GGA-PBEsol gives monoclinic NaLi3Be2TeS3 (Cm, No. 8) an average electron effective mass of 0.77 mₑ. PET-MAD-S 1.6 (machine-learned potential) gives tetragonal BaIn2Ga2 (I4/mmm, No. 139) (+3.6% (110) biaxial strain) a strain energy of 17.06 meV atom⁻¹ and a mean biaxial stress (tension positive) of 2.728 GPa. LDA (VWN) gives Y2CoZnC (P4/mmm) an electronic density of states near the Fermi level (within about 0.2 eV) of 0.625 states/eV per atom. DFT-LDA gives tetragonal La2PTe (P4/mmm, No. 123) (lattice fixed to that of La2AsTe) an electronic density of states near the Fermi level (within about 0.2 eV) of 0.347 states/eV per atom and an average Fermi velocity of 7.640 10⁵ m/s. HSE predicts that trigonal AgInS2 (silver indium sulfide) (P3m1, No. 156) has a calculated bandgap of 1.71 eV. In experiments on AgInS2 (chalcopyrite, I-42d), the band gap is 1.9 eV (298 K, low-temperature form). HSE predicts that tetragonal PrMn2Si2 (I4/mmm, No. 139) has an electronic density of states near the Fermi level (within about 0.4 eV) of 0.428 states/eV per atom, a spin polarization near EF of -23.86 % and a max. atomic spin moment ms of 3.423 Bohr magnetons. PET-OMat-S (machine-learned potential) gives rhombohedral TaWMoP3 (R3, No. 146) a volume of 15.0 Å³/atom. HISS+SOC predicts that Rb2InBiI6 (R-3) (-2.4% biaxial strain in the (11-20) plane) (remark: doubtful: the gap is so narrow that the bands may be crossed or inverted) has a calculated lowest direct bandgap of 0.086 eV. r²SCAN gives MgZnS2 (P3m1) a volume of 21.1 Å³/atom. HSE predicts that orthorhombic K2Pt3Te4 (Fmmm, No. 69) has a calculated bandgap of 1.25 eV. MS-B86bl predicts that rhombohedral Ag3AuSe2 (R-3c, No. 167) has a formation enthalpy of 0.01 eV per atom. When Ag3AuSe2 (I4132) is measured, the formation enthalpy is -77 kJ/mol, or -0.133 eV per atom (at 298 K, by galvanic cell measurements). PET-MAD-S 1.6 (machine-learned potential) predicts that In6AlAs7 (I-4m2) has a volume of 27.5 Å³/atom. GAM gives tetragonal SrAuZnGa2 (I-4m2, No. 119) a formation enthalpy of -0.20 eV per atom. GGA-PBEsol predicts that cubic ordered Sr0.75Ca0.25O (Pm-3m, No. 221) (-0.5% uniaxial strain parallel to [001]) has a strain energy of 0.256 meV atom⁻¹ and a uniaxial tensile stress (negative in compression) of -0.895 GPa. HSE gives tetragonal MgRhN (P42/mmc, No. 131) an electronic density of states near the Fermi level (within about 0.4 eV) of 0.284 states/eV per atom. DFT-LDA gives orthorhombic MgSeO4 (magnesium selenate) (Pmn21, No. 31) an average electron effective mass of 0.48 mₑ.